HSE06+D3 predicts that Sc2CI2 in P-3m1 (-0.5% biaxial strain in the (0001) plane) has a strain component in the direction normal to (0001) of 0.154 %.

optB88-vdW predicts that RhNi6AgAl8 in Cmmm has a calculated Eg of 0.00 eV.

HSE06+D3 gives CS2 in P42/mnm a calculated Eg^dir of 4.066 eV, a c11 of 2.93 GPa, a c12 of 3.18 GPa, a c13 of 3.00 GPa, a c33 of 5.44 GPa and a c44 of 1.16 GPa.

SevenNet-l3i5 (machine-learned potential) gives Cu7Au in P-6m2 a lowest zone-centre optic mode frequency (negative when imaginary) of 69.48 cm⁻¹.

r2SCANh predicts that As2S3 in P21/m (on the lattice of Sb2S3) (remark: doubtful) has a threshold energy for strong absorption (10 per micrometer) of 1.527 eV.

DFT (LDA) gives PtSi in Pmmn (remark: doubtful: it includes the strain energy of another functional's geometry) a formation energy per atom of -0.60 eV atom⁻¹. When PtSi (Pnma) is measured, the formation enthalpy is -120 kJ/mol (298.15 K).

PET-OMat-S (machine-learned potential) predicts that Co2AgPd in P21/m has a compression modulus of 138 GPa.

DFT-r2SCAN predicts that MoPt4 in I4/mmm has a D(E) averaged from about 0.2 eV below to about 0.2 eV above EF of 0.931 states/eV per atom.

SevenNet-0 (machine-learned potential) gives Hf2CAs in P63/mmc a c44 of 96.29 GPa, a Poisson's ratio from the Hill-averaged bulk and shear moduli of 0.310, a longitudinal sound speed in the polycrystalline material of 4.763 km s⁻¹, a polycrystalline transverse sound velocity of 2.499 km s⁻¹ and a Debye characteristic temperature from elastic data of 331.1 K.

DFT (LDA) predicts that TiCu2 in Cmcm (+1.5% uniaxial strain along [001]) has a D(E) averaged from about 0.2 eV below to about 0.2 eV above EF of 0.598 states/eV per atom.

DFT-PBEsol predicts that In2Ga2P3Sb in Cm (-1.5% biaxial strain in the (010) plane) has an atomic volume of 24.3 Å^3/atom.

DFT-r2SCAN gives Ba3Sr2PbO6 in C2 (on the lattice of Ba3Sr2CaO6) a calculated Eg^dir of 2.969 eV.

r2SCAN+SOC gives TiV2N in P4/nmm (on the lattice of ZrV2N) a D(E) averaged from about 0.2 eV below to about 0.2 eV above EF of 0.819 states/eV per atom.

DFT-PBEsol predicts that PtGe3Ni2Si3 in Amm2 (at 8 GPa) has an atomic volume of 13.8 Å^3/atom.

DFT-r2SCAN predicts that PuPt in Cmcm has an atomic volume of 22.9 Å^3/atom.

DFT-PBEsol predicts that VMnCoNi in Pmmm (remark: doubtful) has a formation energy per atom of -0.19 eV atom⁻¹.

r2SCAN+rVV10 predicts that MgMnCoPt in P-42m (+1% biaxial strain in the (100) plane) has a magnetic moment per atom of 1.31 μ_B/atom.

EAM (force field) predicts that ZrTa4Mo in Amm2 (-3% biaxial strain in the (010) plane) has an atomic volume of 17.9 Å^3/atom.

DFT-r2SCAN gives Rh4NiCu5 in P3m1 (-0.5% biaxial strain in the (0001) plane) a D(E) averaged from about 0.2 eV below to about 0.2 eV above EF of 0.811 states/eV per atom, a degree of spin polarisation around EF of -17.28 %, a maximum atom-resolved spin moment of 0.819 Bohr magnetons, a total energy per atom referenced to zero strain of 0.784 meV atom⁻¹ and an avg. in-plane stress (+ = tension) of -2.147 GPa.

PBEsol+D3(BJ) gives SnSi3S8 in C2 a calculated Eg of 2.36 eV.

EAM (force field) gives Ag7Au in C2/m (on the lattice of Ag7Cu) an isotropic shear modulus μ (Hill approximation) of 38.60 GPa, a modulus of elasticity (Hill average) of 104.6 GPa, a Poisson's ratio from the Hill-averaged bulk and shear moduli of 0.355, a longitudinal sound speed in the polycrystalline material of 3.797 km s⁻¹, a polycrystalline transverse sound velocity of 1.799 km s⁻¹ and a Debye characteristic temperature from elastic data of 236.4 K.

DFT-HSE06 predicts that BiNbO4 in P2/c has an atomic volume of 13.1 Å^3/atom. In experiments on BiNbO4 (P-1), the volume is 13.55 Å³/atom (diffraction).

DFT-PBEsol gives L10 CoPt in P4/mmm (+1.5% biaxial strain in the (001) plane) an avg. in-plane stress (+ = tension) of 5.266 GPa.

PBEsol+DMFT gives Fe3Sn in P63/mmc (+0.5% uniaxial strain along [1-100]) a largest paramagnetic-state d-shell local moment at long times of 1.655 Bohr magnetons, a maximum instantaneous local moment of a d shell of 2.254 Bohr magnetons and a quasiparticle mass enhancement 1/Z of 4.316.

LDA (VWN) predicts that Zr2Ta2NbFe in C2/m has a calculated Eg of 0.00 eV.

DFT-r2SCAN gives Cd5Zn2S6Se in R3m a formation energy per atom of -0.81 eV atom⁻¹.

OFR2 gives LuAgMo2O8 in P-3m1 (at 20 GPa) a calculated Eg of 2.56 eV. In the lab, LuAgMo2O8 (scheelite-type, I41/a) at ambient pressure shows a band gap of 3.08 eV.

HSE12s gives BeNaAgSiSe4 in I-4 (I-4 order with 33% unlike pairs) a calculated Eg of 1.70 eV.

MACE-MPA-0 (machine-learned potential) predicts that In4GaSb2As3 in Cm (+1% biaxial strain in the (100) plane) has an atomic volume of 31.3 Å^3/atom.

TPSS predicts that NiAs-type MgTe in P63/mmc (+1.5% biaxial strain in the (0001) plane) has a directional harmonic mean hole mass ⟨1/mh*⟩⁻¹ of 0.301 mₑ, a total energy per atom referenced to zero strain of 3.694 meV atom⁻¹ and an avg. in-plane stress (+ = tension) of 1.453 GPa.

rev-vdW-DF2 predicts that Si2C3 in R3m (at 6 GPa) has an atomic volume of 9.5 Å^3/atom.

DFT-PBEsol gives ordered In2.5Ga0.5Te4 in I-4 (+1.5% uniaxial strain along [001]) an atomic volume of 31.9 Å^3/atom.